Calculated properties

cadmium tin oxide (CdSnO3) (space group Pnma), Si-on-Sn substitution, 1 out of 8; vdW-DF-cx; computed largest energy gap near the Fermi level: 0.807 eV; computed E_LUMO − E_HOMO: 0.807 eV; vs experiment: undoped CdSnO3 (Pnma): band gap 3.0 eV (powder)